First-principles data

boron monosulfide (P$\bar{3}$c1)
functional: HSE06
computed least direct gap: 3.47 eV

In$_3$Mg$_2$S$_6$ (P1)
functional: HSE06
computed least direct gap: 3.24 eV
computed band gap with spin-orbit coupling: 3.09 eV
density: 3.33 g/cm³
energy above competing phases: 47 meV/atom

KGeTaO$_5$ (P$\bar{1}$)
functional: HSE06
computed least direct gap: 5.17 eV

calcium zirconium borate (R$\bar{3}$)
functional: r²SCAN
computed least direct gap: 5.05 eV

Ba$_2$TiO$_6$Te (R3)
functional: HSE06
computed least direct gap: 3.94 eV

ScY$_7$O$_{12}$ (C2/c)
functional: HSE06
computed least direct gap: 5.57 eV

magnesium hexafluorostannate (R$\bar{3}$)
functional: HSE06
computed least direct gap: 7.51 eV

Al$_3$Ga$_3$Au$_4$Ag$_2$O$_{12}$ (C2/m)
functional: HSE06
computed least direct gap: 1.90 eV
computed band gap with spin-orbit coupling: 1.78 eV
density: 8.89 g/cm³
energy above competing phases: 16 meV/atom

Ca$_6$GeO$_8$ (Fm$\bar{3}$m)
functional: r²SCAN
computed least direct gap: 3.30 eV

HfBaSe$_3$ (Cmcm)
functional: HSE06
computed least direct gap: 1.34 eV
computed band gap with spin-orbit coupling: 0.83 eV

β-SnS (Cmcm)
functional: HSE06
computed least direct gap: 1.02 eV
computed band gap with spin-orbit coupling: 0.61 eV
observed: SnS (alpha-SnS, orthorhombic Pnma): smallest direct gap = 1.3 eV (single crystal, 300 K, spectroscopic ellipsometry); SnS (orthorhombic, Pnma): band gap = 1.1 eV (approximate)

germanium monosulfide (P2$_1$/m)
functional: r²SCAN+rVV10
computed least direct gap: 0.95 eV
observed: GeS (Pnma): smallest direct gap = 1.6 eV (single crystal, room-temperature absorption)

Zn$_2$MgCl$_6$ (C2/c)
functional: HSE06
computed least direct gap: 5.52 eV

FeSbO$_3$ (P2$_1$/c)
functional: r²SCAN+U
computed least direct gap: 2.13 eV

ScWO$_6$H$_3$ (P6$_3$)
functional: r²SCAN+rVV10
computed least direct gap: 4.54 eV

PbO (I4/mmm)
functional: HSE06
computed least direct gap: 2.81 eV
computed band gap with spin-orbit coupling: 2.80 eV
observed: PbO (P4/nmm): smallest direct gap = 2.84 eV (300 K, optical absorption); PbO (tetragonal, P4/nmm): band gap = 1.9 eV (indirect)

thallium chloride (Pm$\bar{3}$m)
functional: HSE06
computed least direct gap: 2.73 eV
observed: smallest direct gap = 3.41 eV (CsCl structure, 4.2 K, X6+ to X6-)

Cd$_2$HgMgSe$_4$ (I$\bar{4}$2m)
functional: r²SCAN+rVV10
computed least direct gap: 1.11 eV

AlBe$_4$CuO$_6$ (R$\bar{3}$m)
functional: r²SCAN+U
computed least direct gap: 3.37 eV

NbLu$_3$O$_7$ (C222$_1$)
functional: HSE06
computed least direct gap: 4.47 eV
observed: NbLu3O7 (alloy, Fm-3m): band gap = 3.8 eV (absorption edge in optical transmission)

Ba3Sc2O5F2 (I4/mmm)
functional: HSE06
computed least direct gap: 5.79 eV
computed band gap with spin-orbit coupling: 5.56 eV
density: 5.39 g/cm³
energy above competing phases: -8 meV/atom

BaGeO3 (P212121)
functional: HSE06
computed least direct gap: 5.58 eV
computed band gap with spin-orbit coupling: 5.49 eV
density: 4.98 g/cm³
energy above competing phases: 24 meV/atom
observed: BaGeO3 (hexagonal): density = 4.73 g/cm³

Al$_2$ZnMgGeTe$_3$ (Pc)
functional: HSE06
computed least direct gap: 1.93 eV
density: 4.29 g/cm³
energy above competing phases: 36 meV/atom

TiSnWO7 (P21/c)
functional: HSE06
computed least direct gap: 2.94 eV
computed band gap with spin-orbit coupling: 2.95 eV

Hf$_2$Ca$_3$O$_7$ (Cmc2$_1$)
functional: HSE06
computed least direct gap: 6.26 eV

cesium astatide (Pm$\bar{3}$m)
functional: HSE06
computed least direct gap: 4.00 eV

europium(II) metaborate (P2$_1$/c)
functional: HSE06
computed least direct gap: 4.03 eV
computed band gap with spin-orbit coupling: 3.74 eV

Rb2NiTe2 (C2/m)
functional: HSE06
computed least direct gap: 2.23 eV
computed band gap with spin-orbit coupling: 1.30 eV

Ag2HgSnTeS3 (Cm)
functional: HSE06
computed least direct gap: 0.66 eV
computed band gap with spin-orbit coupling: 0.65 eV

H$_4$OCdCl$_3$F (C2/m)
functional: HSE06
computed least direct gap: 3.95 eV
computed band gap with spin-orbit coupling: 3.94 eV

CaSb$_2$Te$_4$ (R$\bar{3}$m)
functional: HSE06
computed least direct gap: 0.88 eV
computed band gap with spin-orbit coupling: 0.52 eV

InMg$_4$SbTe$_4$ (C222$_1$)
functional: HSE06
computed least direct gap: 1.95 eV
density: 4.10 g/cm³